Formula, Space group, System, Method, Remark, Result, experiment
ordered HgS₀.₂₅Se₀.₂₅Te₀.₅, "P3m1, trigonal", -, MACE-MPA-0 (machine-learned potential), -, elastic stiffness c44 12.02 GPa; Poisson's ratio from the Hill-averaged bulk and shear moduli 0.339; longitudinal wave speed cL in a polycrystal 2.770 km s⁻¹; transverse sound velocity vt of the polycrystalline aggregate 1.368 km s⁻¹; θD from elastic constants 142.5 K, -
ZrCrN2, P-6m2, -, SevenNet-0 (machine-learned potential), not the ground state, elastic stiffness c44 59.48 GPa; Poisson's ratio from the Hill-averaged bulk and shear moduli 0.401, -
rock-salt YTe, Fm-3m, -, GGA-PBE, -, elastic stiffness c44 7.26 GPa, -
NiCoB₂, "I4̄m2, tetragonal", -, PET-OMat-S (machine-learned potential), -, elastic stiffness c44 130.0 GPa; Poisson's ratio from the Hill-averaged bulk and shear moduli 0.311; longitudinal wave speed cL in a polycrystal 7.694 km s⁻¹; transverse sound velocity vt of the polycrystalline aggregate 4.026 km s⁻¹; θD from elastic constants 672.5 K, -
MgZn₅P, "P4/mmm, tetragonal", -, PET-OMat-S (machine-learned potential), -, elastic stiffness c44 11.42 GPa; Poisson's ratio from the Hill-averaged bulk and shear moduli 0.378; longitudinal wave speed cL in a polycrystal 3.886 km s⁻¹; transverse sound velocity vt of the polycrystalline aggregate 1.722 km s⁻¹; θD from elastic constants 225.2 K, -
Ag₃NbS₄, "P4̄3m, cubic", -, GGA-PBE, -, elastic stiffness c44 8.23 GPa; Poisson's ratio from the Hill-averaged bulk and shear moduli 0.279; longitudinal wave speed cL in a polycrystal 3.155 km s⁻¹; transverse sound velocity vt of the polycrystalline aggregate 1.746 km s⁻¹; θD from elastic constants 190.3 K, -
Sr2TiMoO6, P4/mmm, -, MACE-MPA-0 (machine-learned potential), -, elastic stiffness c44 73.17 GPa, -
cubic CsGeBr3, Pm-3m, -, r²SCAN, -, elastic stiffness c44 11.78 GPa; Poisson's ratio from the Hill-averaged bulk and shear moduli 0.257; longitudinal wave speed cL in a polycrystal 3.245 km s⁻¹; transverse sound velocity vt of the polycrystalline aggregate 1.857 km s⁻¹; θD from elastic constants 189.8 K, -
Na2HfVO4, P4/mmm, -, PET-OMat-S (machine-learned potential), -, elastic stiffness c44 82.83 GPa; Poisson's ratio from the Hill-averaged bulk and shear moduli 0.247; longitudinal wave speed cL in a polycrystal 6.510 km s⁻¹; transverse sound velocity vt of the polycrystalline aggregate 3.772 km s⁻¹; θD from elastic constants 562.0 K, -
Ni2GeSi2, I4/mmm, -, MACE-MPA-0 (machine-learned potential), doubtful: it relaxed to a cell whose proportions differ from the given one's by over 8%, elastic stiffness c44 24.04 GPa, -
Te (tellurium), "P3₁21, trigonal", -, LDA, -, elastic stiffness c44 49.14 GPa; Poisson's ratio from the Hill-averaged bulk and shear moduli 0.240; longitudinal wave speed cL in a polycrystal 3.336 km s⁻¹; transverse sound velocity vt of the polycrystalline aggregate 1.952 km s⁻¹; θD from elastic constants 202.7 K, "C44 31.4 GPa (trigonal, adiabatic), Poisson's ratio 0.33 (hexagonal), longitudinal speed of sound 2610 m/s (hexagonal, 293 K), transverse speed of sound 1.41 km/s (polycrystal, 98% dense, ultrasonic pulse-echo), Debye temperature 153 K (trigonal)"
AgAlTe₂ (silver aluminum ditelluride), "P3̄m1, trigonal", -, PET-OMat-S (machine-learned potential), -, elastic stiffness c44 1.68 GPa; Poisson's ratio from the Hill-averaged bulk and shear moduli 0.442; longitudinal wave speed cL in a polycrystal 3.131 km s⁻¹; transverse sound velocity vt of the polycrystalline aggregate 1.011 km s⁻¹; θD from elastic constants 116.5 K, -
ZrSiSe (zirconium silicon selenide), "P4/nmm, tetragonal", in the unit cell of ZrSiS, GGA-PBEsol, -, elastic stiffness c44 111.2 GPa; Poisson's ratio from the Hill-averaged bulk and shear moduli 0.242; longitudinal wave speed cL in a polycrystal 6.988 km s⁻¹; transverse sound velocity vt of the polycrystalline aggregate 4.078 km s⁻¹; θD from elastic constants 528.1 K, -
GaAl5N6, R3, -, SevenNet-l3i5+D3(BJ) (machine-learned potential), -, elastic stiffness c44 104.2 GPa; Poisson's ratio from the Hill-averaged bulk and shear moduli 0.264; empirically estimated Vickers hardness 16.94 GPa; longitudinal wave speed cL in a polycrystal 9.621 km s⁻¹; transverse sound velocity vt of the polycrystalline aggregate 5.450 km s⁻¹; θD from elastic constants 822.0 K, -
wurtzite InN, P63mc, -, LDA, -, elastic stiffness c44 49.48 GPa; Poisson's ratio from the Hill-averaged bulk and shear moduli 0.327; empirically estimated Vickers hardness 8.528 GPa; longitudinal wave speed cL in a polycrystal 5.600 km s⁻¹; transverse sound velocity vt of the polycrystalline aggregate 2.840 km s⁻¹; θD from elastic constants 381.9 K, "Vickers hardness 11.2 GPa, Debye temperature 660 K (298 K); InN (P63mc): C44 55 GPa (film, grazing-incidence inelastic x-ray scattering)"
WCo7, P4/mmm, -, SevenNet-l3i5 (machine-learned potential), -, elastic stiffness c44 147.5 GPa, -
fluorite-type PtGa₂, -, -, GGA-PBE, -, elastic stiffness c44 27.42 GPa; Poisson's ratio from the Hill-averaged bulk and shear moduli 0.407; longitudinal wave speed cL in a polycrystal 3.720 km s⁻¹; transverse sound velocity vt of the polycrystalline aggregate 1.473 km s⁻¹; θD from elastic constants 189.4 K, -
TiSiC₂, "P3m1, trigonal", -, SevenNet-l3i5 (machine-learned potential), -, elastic stiffness c44 34.00 GPa; Poisson's ratio from the Hill-averaged bulk and shear moduli 0.351; longitudinal wave speed cL in a polycrystal 8.299 km s⁻¹; transverse sound velocity vt of the polycrystalline aggregate 3.978 km s⁻¹; θD from elastic constants 585.7 K, -
LaLuAl₂O₆, "P3̄m1, trigonal", -, MACE-MPA-0+D3(BJ) (machine-learned potential), -, elastic stiffness c44 123.8 GPa; Poisson's ratio from the Hill-averaged bulk and shear moduli 0.322; longitudinal wave speed cL in a polycrystal 6.205 km s⁻¹; transverse sound velocity vt of the polycrystalline aggregate 3.179 km s⁻¹; θD from elastic constants 460.2 K, -
Hg6S2Se3Te, P3m1, -, MACE-MPA-0 (machine-learned potential), -, elastic stiffness c44 11.39 GPa; Poisson's ratio from the Hill-averaged bulk and shear moduli 0.352; longitudinal wave speed cL in a polycrystal 2.807 km s⁻¹; transverse sound velocity vt of the polycrystalline aggregate 1.340 km s⁻¹; θD from elastic constants 143.2 K, -
ordered In₀.₆Al₀.₄P, "R3m, rhombohedral", -, PET-MAD-S 1.6 (machine-learned potential), -, elastic stiffness c44 31.88 GPa; Poisson's ratio from the Hill-averaged bulk and shear moduli 0.282; empirically estimated Vickers hardness 5.373 GPa; longitudinal wave speed cL in a polycrystal 5.485 km s⁻¹; transverse sound velocity vt of the polycrystalline aggregate 3.021 km s⁻¹; θD from elastic constants 349.6 K, -
W₄VN₅, "I4/m, tetragonal", -, SevenNet-l3i5 (machine-learned potential), -, elastic stiffness c44 62.00 GPa; Poisson's ratio from the Hill-averaged bulk and shear moduli 0.420; longitudinal wave speed cL in a polycrystal 5.036 km s⁻¹; transverse sound velocity vt of the polycrystalline aggregate 1.868 km s⁻¹; θD from elastic constants 292.0 K, -
PdNiGe, P3m1, -, PET-OMat-S (machine-learned potential), -, elastic stiffness c44 26.60 GPa; Poisson's ratio from the Hill-averaged bulk and shear moduli 0.416; longitudinal wave speed cL in a polycrystal 3.787 km s⁻¹; transverse sound velocity vt of the polycrystalline aggregate 1.438 km s⁻¹; θD from elastic constants 201.2 K, -
CdS (cadmium monosulfide), "R3̄m, rhombohedral", in the unit cell of MnS, GGA-PBE, -, elastic stiffness c44 86.93 GPa; Poisson's ratio from the Hill-averaged bulk and shear moduli 0.360; longitudinal wave speed cL in a polycrystal 5.941 km s⁻¹; transverse sound velocity vt of the polycrystalline aggregate 2.779 km s⁻¹; θD from elastic constants 363.0 K, "unstrained CdS (P63mc): longitudinal speed of sound 4.5 km/s (300 K); unstrained CdS (hexagonal, P63mc): Poisson's ratio 0.38 (polycrystal, 293 K); unstrained CdS (wurtzite, P63mc): transverse speed of sound 1.84 km/s, Debye temperature 219 K (0 K)"